At the r²SCANh level, Sr5As2O2 (space group Ima2, orthorhombic) shows a ΔHf of -2.1 eV atom⁻¹.

According to r²SCAN+rVV10, CsYZnS3 (space group Cmcm, orthorhombic) has a ΔHf of -1.8 eV atom⁻¹.

At the r²SCAN level, Mn2BPN4 (space group I-4) shows a ΔHf of -0.7 eV atom⁻¹.

At the r²SCAN level, fluorite-type scandium(II) hydride shows a ΔHf of -0.7 eV atom⁻¹. Experimentally, ScH2 (Fm-3m) has a formation enthalpy of -48 kcal/mol (from dissociation pressures).

At the HSE level, TlCa2I5 (space group Cmcm, orthorhombic) shows a ΔHf of -1.5 eV atom⁻¹.

According to rev-vdW-DF2, BaCaSi (space group P4/nmm, tetragonal) has a ΔHf of -0.5 eV atom⁻¹.

According to r²SCAN, NaInSb2 (space group P-421m, tetragonal) has a ΔHf of -0.3 eV atom⁻¹.

According to r²SCAN+U, Na14Cu7Ti5Sn2O28 (space group P-1) has a ΔHf of -2.0 eV atom⁻¹.

At the r²SCAN level, NbMnB4 (space group Immm) shows a ΔHf of -0.5 eV atom⁻¹.

According to HSE, zircon gadolinium orthovanadate has a ΔHf of -3.1 eV atom⁻¹.

At the r²SCAN+rVV10 level, KSbSe2 (space group Cc, monoclinic) shows a ΔHf of -0.8 eV atom⁻¹.

At the r²SCAN level, PdIn (space group Pm-3m, cubic) shows a ΔHf of -0.6 eV atom⁻¹. Measurements on it find a formation enthalpy of -122.8 kJ/mol (powder, 320 K, liquid-tin solution calorimetry).

According to r²SCANh, La4Ti3O12 (space group R32, rhombohedral) has a ΔHf of -3.7 eV atom⁻¹.

At the r²SCAN+rVV10 level, BeSe (space group P63/mmc) shows a ΔHf of -0.4 eV atom⁻¹.

At the HSE06+D3 level, KPbLaSn2Te5 (space group R3m, rhombohedral) shows a ΔHf of -0.9 eV atom⁻¹.

At the DFT-LDA level, Cu3In (space group I4/mmm, tetragonal) shows a ΔHf of 0.0 eV atom⁻¹.

At the r²SCAN+U level, Cu3Pa7O19 (space group P63/m, hexagonal) shows a ΔHf of -3.4 eV atom⁻¹.

At the r²SCAN level, BeSiO3 (space group Cc, monoclinic) shows a ΔHf of -2.9 eV atom⁻¹.

At the r²SCAN level, gamma-BIBO shows a ΔHf of -2.3 eV atom⁻¹.

According to GGA-PBEsol, BSb3N (space group P321, trigonal) has a ΔHf of -0.5 eV atom⁻¹.

At the rev-vdW-DF2 level, trifluorosulfonium tetrafluoroborate ((SF3)(BF4)) (space group P3m1, trigonal) shows a ΔHf of -2.2 eV atom⁻¹. Experimentally, (SF3)(BF4) (phase not stated) has a formation enthalpy of -2025 kJ/mol (298 K).

According to r²SCAN, TlSe-type InGaTe2 has a ΔHf of -0.4 eV atom⁻¹.

According to HSE, NbSbO5 (space group C2/m, monoclinic) has a ΔHf of -2.0 eV atom⁻¹.

According to r²SCAN, NaZnSnSb (space group P61, hexagonal) has a ΔHf of -0.2 eV atom⁻¹.

According to r²SCAN+rVV10, In3Te (space group R-3m, rhombohedral) has a ΔHf of -0.2 eV atom⁻¹.

At the r²SCAN+rVV10 level, wurtzite-derived Mg2SbN3 shows a ΔHf of -0.6 eV atom⁻¹.

At the HSE level, Zn2BeTe3 (space group Cc, monoclinic) shows a ΔHf of -0.6 eV atom⁻¹.

According to r²SCAN, MgMn2Se2S (space group P3m1) has a ΔHf of -1.2 eV atom⁻¹.

At the r²SCAN level, BeAlF5 (space group C2/c, monoclinic) shows a ΔHf of -3.7 eV atom⁻¹.

At the r²SCAN+rVV10 level, ZnSnN2 (space group Pmc21) shows a ΔHf of -0.2 eV atom⁻¹.

According to optB86b-vdW, Ag3BiO3 (space group R3c) has a ΔHf of -0.5 eV atom⁻¹.

According to r²SCAN+U, KLaMn2O6 (space group Fm-3m, cubic) has a ΔHf of -2.4 eV atom⁻¹.